Simulation summary

| compound | space group | case | functional | remark | calculated band gap [eV] | experiment |
|---|---|---|---|---|---|---|
| Ca-Zn-Cd compound Ca3ZnCd3 | Imm2 | - | optB88-vdW | - | 0.0 | - |
| Al2SiTe | I-42d | (110) surface, 10.5 Å film | HSE06 hybrid DFT | - | 1.0 | - |
| Ca-Sc-In compound CaSc2In3 | P4/mmm | (110) surface plane, film thickness 10.1 Å | HSE12s | - | 0.0 | - |
| Ga2Te5 (gallium telluride) | Cmc2_1 | - | DFT-LDA | - | 0.8 | Ga2Te5 (I4/m): smallest direct gap = 1.36 eV (film, optical absorption corrected for scattering) |
| Nowotny–Juza LiZnAs (110) | - | film thickness 16.6 Å | HSE06 hybrid DFT | - | 1.5 | bulk LiZnAs (F-43m): band gap = 1.5 eV (direct) |
| MgSn3O4 | C2/m | sheet, 2 layers | DFT-LDA | - | 1.6 | - |
| Ti-Cu compound Ti2Cu | Fmmm | - | optB88-vdW | - | 0.0 | - |
| HfGeTe (100) | P4/nmm | film thickness 5.8 Å | HSE06 hybrid DFT | - | 0.0 | - |
| Sr5AgZn4 | P4/mmm | (101) surface, 11.2 Å film | HISS | - | 0.0 | - |
| ordered Cs0.5K0.5C (010) | Pnma | film thickness 8.8 Å | HISS | - | 3.8 | - |
| Cr-Al compound Cr2Al3 | P4_132 | - | DFT (PBEsol) | - | 0.0 | - |
| SbVO4 | I4_1/a | - | RS-DDH | - | 2.3 | - |
| CsAcSSe (11-20) | R3m | film thickness 4.5 Å | r2SCAN meta-GGA | - | 2.9 | - |
| Co3Ni | I4/mmm | - | r2SCAN meta-GGA | - | 0.0 | - |
| CaTlBr3 | P21/m | - | HISS+SOC | - | 4.6 | - |
| HfGe2BiO8 (100) | I-4m2 | film thickness 6.8 Å | HSEsol | - | 0.0 | - |
| Hf2TaSi2 (hafnium tantalum silicide) | P4/mbm | (100) surface plane, film thickness 6.8 Å | r2SCAN meta-GGA | - | 0.0 | - |
| Ba3NF3 | P21/m | (010) surface, 6.0 Å film | HISS | - | 2.0 | - |
| TaAsTe | Immm | - | MGGAC | - | 0.0 | - |
| Ta2RuNiSi2 (tantalum ruthenium nickel silicide) | R3m | (11-20) surface plane, film thickness 10.2 Å | HSE06 hybrid DFT | doubtful: the gap is so narrow that the bands may be crossed or inverted | 0.1 | - |
| V3CrPt12 | Im-3m | - | r2SCAN meta-GGA | - | 0.0 | - |
| InGa4As2Sb3 | I-4m2 | (100) surface, 8.5 Å film | HSE06 hybrid DFT | - | 0.9 | - |
| Mg-Hf-Ti-Pd compound Mg3Hf2TiPd6 | Cmmm | - | HSE12 | - | 0.0 | - |
| Zr2TaSe6 (zirconium tantalum selenide) | R-3 | - | HSE12s | - | 0.0 | - |